DFT results

Compound  Symmetry  Case  measured  Functional  V/N [Å3/atom]
YScV2Si4S4  I4mm  +1.6% biaxial strain in the (001) plane  -  DFT-PBEsol  16
Ge2C  Imma  -  -  DFT-PBEsol  15
CuPt-ordered GaAs0.5Sb0.5  -  -  -  PET-MAD-S 1.6 (machine-learned potential)  26
ordered Sn0.25Si0.25Ge0.5  P-4m2  -1% biaxial strain in the (001) plane  -  GFN1-xTB (tight binding)  25
BiRuO3  P4mm  -  -  rev-vdW-DF2  13
ordered InP0.5As0.5  Cm  -  -  GFN1-xTB (tight binding)  27
Zr2SnTiO8  I-42m  -  -  rigid-ion Morse (force field)  11
modified-fluorite ruthenia  -  -  RuO2 (P42/mnm): volume = 10.46 Å³/atom (diffraction)  DFT-PBEsol  9